When Ga2O3 (β, C2/m) at ambient pressure is measured, the highest zone-centre phonon is 766.7 cm⁻¹ (298 K, Ag(10), highest Raman-active mode).
Task: estimate the r2SCAN result for β-Ga2O3 (C2/m) (at 15 GPa) (remark: without LO-TO splitting).
Answer: highest zone-center phonon frequency 821 cm-1

Q: What does r2SCAN give for Al4AsSbBi2 (P2/m) (external pressure of 1 GPa) (remark: without LO-TO splitting)?
A: The highest zone-center phonon frequency is 280 cm-1.

Q: What does PBEsol give for Be3Zn2SeTe4 (R3m) (-2.25% uniaxial strain along [11-20]) (remark: without LO-TO splitting)?
A: The highest zone-center phonon frequency is 524 cm-1.

Experiment gives ZrO2 (tetragonal, P42/nmc) at ambient pressure a highest zone-centre phonon of 648 cm⁻¹ (powder, Raman spectroscopy).
Q: What does PET-OMAD-S (machine-learned potential) give for tetragonal ZrO2 (external pressure of 20 GPa) (remark: without LO-TO splitting)?
A: The highest zone-center phonon frequency is 719 cm-1.

Q: What does PET-OMAD-S (machine-learned potential) give for Sr3Bi2O8 (R-3m) (remark: without LO-TO splitting)?
A: The highest zone-center phonon frequency is 711 cm-1.

Task: estimate the PBEsol result for KAsF4 (C2) ((001)-plane biaxial strain: +0.75%) (remark: without LO-TO splitting).
Answer: highest zone-center phonon frequency 589 cm-1

Task: estimate the PBEsol result for BaN6 (Fddd) (remark: without LO-TO splitting).
Answer: highest zone-center phonon frequency 2151 cm-1

Task: estimate the PBEsol result for Hf4AgGa (I422) (remark: without LO-TO splitting).
Answer: highest zone-center phonon frequency 279 cm-1